Calculations on germanium-site bismuth (4-fold site) in Ge₃Si₃N₈ [Imm2] (1 in 6) with DFT-LDA (remark: doubtful) yield a cell spin magnetic moment of 0.204 μ_B and a largest on-site spin moment of 0.027 μ_B.
Calculations on a (112̄0) slab of IrPt [R3̄m] (5.5 Å film) with GGA-PBEsol yield an average DOS within approximately ±0.2 eV of the Fermi level of 1.765 states/eV per atom.
With GGA-PBEsol, we obtain for a (110) slab of Mo₂W₃ [C2/m] (4.2 Å film) a WF of 4.4 eV.
With r²SCAN, we obtain for a (0001) slab of hcp Fe (9.5 Å film) (remark: doubtful) a WF of 5.3 eV. As measured, Fe (Im-3m) has a work function of 4.31 eV (average of many determinations).
With DFT-LDA, we obtain for a neutral arsenic vacancy (next to 3 Al and 1 In) in Al₂InAs₃ [P3m1] (54-atom cell) (remark: doubtful: the moment doesn't fit the electron count, so bands are partly filled on this k-mesh) a cell spin magnetic moment of 0.750 μ_B and a largest on-site spin moment of 0.148 μ_B.
Calculations on HgSO₄ [Pmn2₁] with r²SCAN yield a volume per atom of 13 Å³/atom. When it is measured, the volume is 12.65 Å³/atom (diffraction).
Calculations on a (112̄0) slab of ZnCd [P6̄m2] (7.3 Å film) with GGA-PBE yield an average nearest-neighbor distance of 2.759 Å, a film thickness (nucleus to nucleus) of 6.525 Å and a minimum interatomic distance of 2.667 Å.
With PET-MAD-S 1.6+D3(BJ) (machine-learned potential), we obtain for selenium-site sulfur (site 2 of 5) in Mo₄Se₅Te₃ [P3m1] (1 in 15) a substitution energy of -0.4 eV.
Calculations on a sheet of 4H-PbI2 [P63mc] (2 layers) with r2SCAN+rVV10 yield a cleaving energy of 0.2 J m⁻².
With r²SCAN, we obtain for the (11-20) surface of CdGePAs [R3m] (10.2 Å film) an ionization potential of 5.0 eV.
Calculations on the (100) surface of TiSi [Cmmm] (7.2 Å film) with GGA-PBEsol yield a specific surface energy of 1.7 J m⁻².
Calculations on Ge substituting for Al (site 2 of 3) in GaAl6 [R-3m] (1 in 24) with GGA-PBEsol yield a substitution energy of 0.3 eV.